DFT results

With HSE06 with spin-orbit coupling where it matters, at 300 K, we obtain for Ca26ThC27Se9 [P-6m2] (carriers: holes) a hole density-of-states effective mass (HSE06) of 3.18 m₀. With r2SCANh, we obtain for Na3Bi2O6 [P2/c] an average volume per atom of 14 A^3/atom. With r²SCAN, we obtain for Na2ReO4 [I4/mmm] an average volume per atom of 13 A^3/atom. With r²SCAN, we obtain for Zr3Sn2ON [P2/m] a shear modulus G of 56 GPa and a tensile modulus of 148 GPa. With HSE06, we obtain for LuV2O6 [P-1] an average volume per atom of 12 A^3/atom. With DD-RSH-CAM with spin-orbit coupling, we obtain for Sr5Ta4O15 [P-3m1] a calculated lowest direct band-to-band transition energy minus band gap in DD-RSH-CAM of 0.03 eV. Calculations on NaMo3Se3 [P6_3/m] with HSE06 yield a calculated energy gap of 0.4 eV. With an estimate of Ce³⁺'s light (PBEsol ΔSCF and a learned potential's force constants, scaled to measurement), we obtain for NaLiCaI4 [Pnma] a predicted energy of the 5d–4f luminescence of Ce³⁺ of 3.26 eV. With r²SCAN, we obtain for Co3NiPt5 [I4mm] a ΔHf of -0.1 eV atom⁻¹. With r2SCAN+rVV10, we obtain for CsHf8N10 [R3m] a mass per unit volume of 10.34 g cm⁻³, a cohesion energy of 7.20 eV atom⁻¹ and a density of states at the Fermi energy of 0.12 per eV per atom. With HSE06, we obtain for Cr2SnF7 [P2] a calculated energy gap of 0.0 eV. With r²SCAN, we obtain for Cu6Au3Be2Zn4 [I4/mmm] a ΔHf of -0.1 eV atom⁻¹. Calculations on Be2NiAl2GeO8 [P2_1/c] with r2SCAN+U yield a compression modulus of 226 GPa. Calculations on the (0001) surface of Sm23Mg4Pt7 [P63mc] with r²SCAN yield a surface energy of 1.0 J/m^2. Calculations on CuIn15WSi7O40 [Pm] with r2SCANh yield an average volume per atom of 14 A^3/atom. Calculations on K2Cu2Pt3S8 [C2/m] with HSE06 yield a calculated energy gap of 1.2 eV. Calculations on BaSrY26Zn5S23 [P4/mmm] with r²SCAN yield a compression modulus of 83 GPa. With r2SCAN+rVV10, we obtain for BaCaAl4Si4O16 [P-3] a surface energy weighted by Wulff facet area fractions of 1.03 J/m^2, a percentage of total facet area from the dominant form in the equilibrium morphology of 70 %, a Wulff shape flatness of 1.31, an elongation of the equilibrium crystal habit of 1, an ECS sphericity of 0.87 and a formation energy of a 5-nanometer particle of -3.163 eV atom⁻¹. Calculations on Sc4Zr6C8SCl3 [P-3m1] with r²SCAN yield an average volume per atom of 15 A^3/atom. With r²SCAN, we obtain for the (410) surface of RaPdSi [P213] a surface energy of 0.9 J/m^2. With PBEsol, we obtain for VRe4B3 [I4/mcm] a total magnetic moment per atom of 0.0 μ_B/atom. Calculations on MgGa2GeO6 [R3] with r²SCAN yield a total magnetic moment per atom of 0.0 μ_B/atom. Calculations on the CaMg7O8 (100) surface [Fm-3m] with r²SCAN yield a surface energy of 0.9 J/m^2. Calculations on Cr3C2 [Fddd] with r²SCAN yield a ΔHf of 0.1 eV atom⁻¹. As measured, Cr3C2 (orthorhombic, Pnma) has a formation enthalpy of -87.8 kJ/mol (298 K). With r2SCAN+U, we obtain for Nb5Cu4Pb5 [Cmmm] an average volume per atom of 20 A^3/atom. With the study of adsorption in HSE06 (starting from r2SCAN's structures), we obtain for the Ti16N15 (001) surface [P4/mmm] a DFT-HSE06 adsorption energy of atomic hydrogen of 0.23 eV, a DFT-HSE06 adsorption energy of atomic nitrogen of 1.20 eV and a hydrogen adsorption energy minus nitrogen adsorption energy with the HSE06 hybrid functional of -0.97 eV. With r²SCAN, we obtain for the InAlTe2 (310) surface [I4/mcm] a surface energy of 0.2 J/m^2. With r2SCAN+rVV10, we obtain for Y2ScAlO6 [Cmc2_1] a shear modulus G of 72 GPa and a tensile modulus of 187 GPa. Calculations on HfSeS [F-43m] with r2SCAN+rVV10 yield an average volume per atom of 24 A^3/atom. Calculations on R-Nb2O5 with r²SCAN yield a shear modulus G of 55 GPa and a tensile modulus of 149 GPa. In experiments on Nb2O5 (P2/m), the shear modulus is 58.5 GPa (polycrystal, 295 K, sonic resonance). In experiments on Nb2O5 (phase not stated), the Young's modulus is 171 GPa (ceramic, 298 K, extrapolated to zero porosity). With HSE06, we obtain for BiMg3Al5Te9 [Pm] a calculated energy gap of 1.3 eV. With r2SCAN+rVV10, we obtain for Sr3AlN3 [P2_1/c] a ΔHf of -1.0 eV atom⁻¹.